AuNaPbS2 (P2/c, monoclinic) by r²SCAN+rVV10 shifted to the HSE06 gap → index of refraction at 589 nm for light polarized perpendicular to the ab-plane 2.78, real part of the refractive index for E ∥ b at 589 nm 2.89, refractive index at 589 nm for light polarized along a 2.96
HfN3Zr2 (Immm, orthorhombic) by r²SCAN → number of 5d electrons per hafnium atom in filled states 2.3, occupied Hf 5d band center relative to the Fermi level -4.84 eV, number of 4d electrons per zirconium atom in filled states 2.5, occupied Zr 4d band center relative to the Fermi level -4.23 eV, number of 2p electrons per nitrogen atom in filled states 4.1, occupied N 2p band center relative to the Fermi level -5.53 eV
CoLa2 (P-1, triclinic) by r²SCAN → magnetization 0.073 T, spin polarization of the density of states at the Fermi level 36 %
TlBaPSe4 (P21/m) by HSE → theoretical Eg (direct) 2.02 eV, theoretical Eg (with SOC) 1.93 eV, theoretical lowest direct bandgap including spin-orbit interaction 1.96 eV
CaCs2Te4Th (P2/m, monoclinic) by r²SCAN+rVV10 → ΔEf -1.59 eV/atom
C3SbZr4 (P6_3/mmc, hexagonal) by r²SCAN → minimum Zr–C interatomic distance 2.27 Å, minimum Zr–Sb interatomic distance 3.03 Å
CeDy3K3Se8 (R-3m, rhombohedral) by HSE (remark: 4f levels left out) → theoretical Eg 1.97 eV
C16H8S4Se4 (P-1, triclinic) by r²SCAN+rVV10 → number of 3p electrons per sulfur atom in filled states 3.9, DOS-weighted average of E − E_VBM over occupied S 3p states -4.12 eV
TiNb5Ir2 (P-4m2) by r²SCAN → density of states at the Fermi level with spin-orbit coupling 0.53 per eV per atom, spin-orbit-corrected cohesive energy E_coh 6.69 eV/atom
FeOsSc (Imma, orthorhombic) by r²SCAN → Sc 3d projected DOS at the Fermi level (states/eV per Sc atom) 0.33, Fe 3d projected DOS at the Fermi level (states/eV per Fe atom) 0.47, Os 5d projected DOS at the Fermi level (states/eV per Os atom) 0.35
Ca4RuSn (C2/c, monoclinic) by r²SCAN → ρ × λ (worst axis) 62.5 ×10⁻¹⁶ Ω m², transport spin polarization 24 %
Th2Zn17-type Dy2Zn17 by r²SCAN → imaginary part of the interband dielectric function at 0.5 eV 90, imaginary part of the interband dielectric function at 0.75 eV 66, imaginary part of the interband dielectric function at 1 eV 43, imaginary part of the interband dielectric function at 1.25 eV 30, imaginary part of the interband dielectric function at 1.5 eV 28, imaginary part of the interband dielectric function at 2 eV 28
SnI2 (C2/m) by HSE → theoretical Eg (direct) 2.39 eV, theoretical Eg (with SOC) 2.01 eV, theoretical lowest direct bandgap including spin-orbit interaction 2.26 eV [measured: band gap = 2.4 eV; SnI2 (layered 2H-PbI2 type (1T) monolayer, P-3m1): band gap = 2.94 eV (monolayer, film, scanning tunnelling spectroscopy)]
F5Na2Pd (C2/m, monoclinic) by r²SCAN shifted to the HSE06 gap → zero-frequency electronic refractive index 1.83, clamped-ion dielectric permittivity ε(∞) 3.34, refractive index at a wavelength of 589 nm 2.08, static electronic birefringence 0.784, 589 nm birefringence 1.315, direct optical absorption onset E_onset at 1 μm⁻¹ 3.02 eV
Cl4GaNp (R-3m, rhombohedral) by r²SCAN+rVV10 → minimum Np–Cl interatomic distance 2.74 Å, minimum Ga–Cl interatomic distance 3.08 Å
GeMg2N4Sn (Pmn2_1, orthorhombic) by r²SCAN → average Bader volume of Mg 5.3 Å3, average Bader volume of Sn 14.0 Å3, average Bader volume of Ge 9.0 Å3, average Bader volume of N 17.1 Å3
Fe3Nb2Sn (P6_3/mmc, hexagonal) by r²SCAN (remark: metallic, and in good metals electrons carry most of the heat) → B/G ratio 2.24, longitudinal elastic wave velocity (vl) 5.40 km/s, transverse speed of sound 2.86 km/s, Debye velocity 3.19 km/s, θ_Debye 384 K, glass limit of κ_lat 1.0 W m⁻¹ K⁻¹
Ag10InMg6 (P-31m, trigonal) by r²SCAN → number of 4d electrons per silver atom in filled states 9.9, occupied Ag 4d band center relative to the Fermi level -5.12 eV, number of 5s electrons per indium atom in filled states 1.6, occupied In 5s band center relative to the Fermi level -5.54 eV, number of 5p electrons per indium atom in filled states 3.2, occupied In 5p band center relative to the Fermi level -2.46 eV
Cr2HfLi3S6 (C2/m, monoclinic) by r²SCAN → mean Bader effective charge QB of Li 0.90 e, mean Bader effective charge QB of Cr 1.35 e, mean Bader effective charge QB of Hf 2.26 e, mean Bader effective charge QB of S -1.28 e
popovite (As2Cu5O10) by r²SCAN → net magnetic moment μ 0.00 μB/atom
Cr2Na2S6Si (C2/m, monoclinic) by r²SCAN shifted to the HSE06 gap → direct optical absorption onset E_onset at 1 μm⁻¹ 2.98 eV, theoretical E_onset − Eg 0.20 eV, direct optical absorption onset E_onset at 10 μm⁻¹ 3.02 eV, α at 589 nm (direct transitions only) 0.00 per μm, ideal solar cell efficiency for a 0.5 μm thick absorber with direct absorption only 4.5 %
Na3TlO2 (Pnma) by r²SCAN → Vzz(Tl) -25.7 ×10²¹ V/m², thallium electric field gradient (EFG) asymmetry parameter 0.35
Cl4FeKLi (P2_1, monoclinic) by r²SCAN+U+rVV10 → volume per atom 22.8 Å3/atom
RhCuZnGa (Pmmm) by r²SCAN → hyperbolic spectral bandwidth Δ(ħω) 0.00 eV, average interband ε₂ between 800 and 2500 nm 23